Simulation summary

Calculations on a sheet of InGaSSe (space group R3m) (2 layers) with PBE0@PBE (remark: doubtful) yield a valence band maximum below the vacuum level of 6.66 eV. With PW91, we obtain for Sn_Sb (next to 1 S) in a sheet of Sb₄S₃Te₃ (1 out of 8) (remark: doubtful) a M_tot per cell of 0.333 Bohr magnetons and a maximum site-projected spin moment of 0.056 Bohr magnetons. With PBEsol, we obtain for intermetallic Cu₂Al₃ (space group R3̄m) a calculated bandgap energy of 0.00 eV. Calculations on Cl_S (6-fold site) in CsSbS₂ (space group P2₁/c) (dopant: Cl, 12.5%) with PBE+D3(BJ) yield a M_tot per cell of 1 Bohr magnetons and a maximum site-projected spin moment of 0.756 Bohr magnetons. With r2SCAN+D3(BJ), we obtain for an ultrathin sheet of YSbI₆ (space group R3) (1L nanosheet) a mean nearest-neighbour distance of 3.030 Å, a thickness t measured between outermost atomic centres of 3.508 Å and a cell length a of 7.539 Å. With LDA, we obtain for 1T-Nb₂CS₂ a volume per atom of 15.0 Å³ per atom. As measured, it has a volume of 15.82 Å³/atom (diffraction). Calculations on V_W (q = 0) (next to 5 S and 1 Te) in a sheet of W₃S₅Te (27-atom supercell, elemental reference states) with PBE yield a formation energy E_f of 5.60 eV. With PBEsol, we obtain for Mg_Li in hcp Li (1 out of 48) an electronic DOS in a window of about ±0.4 eV centered on the Fermi energy of 0.465 states/eV per atom. With WC, we obtain for a (101̄0)-oriented film of BN (slab thickness of about 9 Å) an electron affinity of 2.70 eV. With HSE06, we obtain for the calcium cadmium phosphide CaCd₂P₂ (space group P3̄m1) a calculated minimum direct band gap of 1.637 eV. When it is measured, the band gap is 1.58 eV (powder, photoluminescence). Calculations on the (010) face of cobalt nickel silicide CoNiSi₂ (space group Pmc2₁) (17.2 Å slab) with PBEsol yield a workfunction of 4.26 eV. With PBE, we obtain for Ge2ZrTiO8 (space group C222) a calculated width of the largest electronic gap close to E_F of 2.849 eV and a calculated highest occupied to lowest unoccupied eigenvalue gap of 2.849 eV.